SiO2 (I4/m, #87) (start: r²SCAN) was studied in G0W0 from r2SCAN, where its least direct gap by G0W0 from r2SCAN equals 9.75 eV and its excess of the least direct gap over the band gap by G0W0 from r2SCAN equals 0.00 eV. Measurements on SiO2 (P42/mnm) find an optical gap of 8.75 eV (single crystal, 290 K, optical absorption threshold). Within HSE06, SrCaS2 (P63mc) is found to have a theoretical band gap of 3.42 eV. Within r2SCANh, CdB2O4 (Aea2, #41) is found to have a magnetic moment of 0.00 μB/atom. Cr2Fe3Si3O12 garnet was studied in r2SCAN+U, where its theoretical least direct gap equals 3.11 eV. HfCrN (P4/nmm, #129) (NM calculation) was studied in r2SCAN, where its formation energy equals -1.14 eV/atom. PdTl2Cl4F2 (I4/mmm, #139) was studied in r2SCAN+rVV10, where its volume equals 22.8 Å³/atom. Au4I3Cl (Cmm2) was studied in rev-vdW-DF2, where its magnetic moment equals 0.00 μB/atom. Within r2SCAN+U, MoPdF5 (Amm2, #38) is found to have a volume of 16.8 Å³/atom. Within r2SCAN, Th4Mn2As3N4 (I4/mmm, #139) is found to have a magnetic moment of 0.00 μB/atom. Co3OF4 (Cmcm, #63) was studied in r2SCAN+U, where its density equals 4.44 g/cm³ and its energy above competing phases equals 78 meV/atom. Within r2SCAN, SnInNa (Pnma, #62) is found to have a volume of 28.1 Å³/atom. InBiCs2Cl6 (Fm-3m, #225) was studied in HSE06, where its theoretical least direct gap equals 1.60 eV. TiMnBr5 (C2/m, #12) was studied in r2SCAN+U+rVV10, where its magnetic moment equals 0.00 μB/atom. Within r2SCAN, delta′-SrSiO3 is found to have a theoretical least direct gap of 5.50 eV. SnNi2Mn2As (I-42d, #122) was studied in r2SCAN, where its density equals 7.38 g/cm³, its cohesive energy equals 3.95 eV/atom and its states at Fermi level equals 0.40 per eV per atom. Within r2SCAN, HgCu2S2 (C2, #5) is found to have an energy above competing phases of 45 meV/atom. Within PBEsol, Co4TiP2 (P4_2/mnm, #136) is found to have a formation energy of -0.74 eV/atom. Within r2SCAN+rVV10, UPtN2Br2 (Pmma, #51) is found to have a magnetic moment of 0.00 μB/atom. Al11Tc4 (P-1, #2) was studied in r2SCAN, where its formation energy equals -0.43 eV/atom. LuLaO3 (R-3, #148) was studied in r2SCANh, where its formation energy equals -3.73 eV/atom. Within r2SCAN, ZnLi6O4 (P4_2/nmc, #137) is found to have a magnetic moment of 0.00 μB/atom. Within r2SCAN linear response, mean field, LaMoO3 (R-3c) is found to have a mean-field Néel temperature by linear response of 811 K. FeCo2Sb3O12 (I4_1md, #109) was studied in r2SCAN+U, where its formation energy equals -1.53 eV/atom. CrDyB4 (Pbam, #55) was studied in PBEsol (remark: 4f moments left out), where its largest atomic moment equals 0.72 μB, its magnetisation equals 0.00 T and its lead of parallel spins over the best other order equals -20 meV per magnetic atom. NaBiO3 (Pnna) was studied in r2SCAN, where its volume equals 13.9 Å³/atom. As measured, NaBiO3 (R-3) has a volume of 14.31 Å³/atom (diffraction). Within r2SCAN+rVV10, KPt2Bi2 (P21/m) is found to have a formation energy of -0.33 eV/atom. HfMnPd2 (I4/mmm) was studied in r2SCAN, where its density equals 11.43 g/cm³, its energy above competing phases equals 48 meV/atom, its cohesive energy equals 5.04 eV/atom and its states at Fermi level equals 0.34 per eV per atom. DyO2H (P2_1/m, #11) was studied in r2SCAN, where its formation energy equals -2.89 eV/atom. Within r2SCAN, Fe2Pb5O7Cl2 (I4/mmm, #139) is found to have a magnetic moment of 0.00 μB/atom. Within r2SCAN+rVV10, KTcF6 (R-3) is found to have a theoretical least direct gap of 0.40 eV. BaNbN2 (P4/nmm) was studied in r2SCAN, where its magnetic moment equals 0.10 μB/atom. Within HSE06, SnLi2Te2 (P-3m1, #164) is found to have a theoretical band gap of 1.15 eV.